Computed values

## CaRhSn2, (001) film, about 15 Å thick, with In for the outermost Sn
DFT-PBEsol results
electron work function: 3.99 eV

## tetragonal LaPt2Zn4 intermetallic [P4_2/mnm, no. 136], (100)-oriented surface, slab thickness = 11.3 Å
WC results
electron work function: 3.80 eV

## orthorhombic Pd6AuZn2 intermetallic [Fmmm, no. 69], (001)-oriented surface, slab thickness = 12.0 Å
DFT-r2SCAN results
electron work function: 4.92 eV

## TiIr2 [Cmmm], (100) surface, 7.7 Å film
DFT (LDA) results
electron work function: 5.03 eV

## rhombohedral ScZr3Ru4 intermetallic [R-3m, no. 166], (10-10)-oriented surface, slab thickness = 6.6 Å
vdW-DF-C09 results
electron work function: 3.24 eV

## Y2C electride [R-3m], (11-20) surface, 5.3 Å film
DFT-r2SCAN results
electron work function: 2.97 eV
measured: Y2C (R-3m): work function = 2.9 eV (polycrystal, photoelectron spectroscopy)

## (110) Heusler ZrNi2In surface [Fm-3m, no. 225], slab thickness = 4.4 Å
MS-PBEl results
electron work function: 3.88 eV

## MgRuIn2 [Cmcm], (110) surface, 9.7 Å film
HSE12s results
electron work function: 3.63 eV

## TiIr2In [P4/mmm], (110) surface, 10.5 Å film
DFT-r2SCAN results
electron work function: 4.58 eV

## Ta2BSe2 [R-3m], sheet, 1 layer
r2SCAN+D3(BJ) results
remark: doubtful
electron work function: 5.29 eV

## (001) monoclinic niobium copper telluride NbCuTe2 surface [P2_1/m, no. 11], slab thickness = 6.9 Å
DFT-PBEsol results
electron work function: 4.17 eV

## (001) tetragonal nickel sulfide Ni4S surface [P-42_1c, no. 114], slab thickness = 7.5 Å
MS1 results
electron work function: 4.35 eV

## tetragonal Hf2NbGa intermetallic [P4/mmm, no. 123], (110)-oriented surface, slab thickness = 7.3 Å
DFT-HSE06 results
electron work function: 4.45 eV

## (101) tetragonal N2 Sb1 U2 surface [I4/mmm, no. 139], slab thickness = 7.3 Å
DFT-r2SCAN results
electron work function: 2.58 eV

## tetragonal MoRh4 intermetallic [I4/m, no. 87], (110)-oriented surface, slab thickness = 4.3 Å
HSE12 results
electron work function: 4.03 eV

## tetragonal Co2NiAl5 intermetallic [I4mm, no. 107], (100)-oriented surface, slab thickness = 7.9 Å
HSE12 results
electron work function: 4.64 eV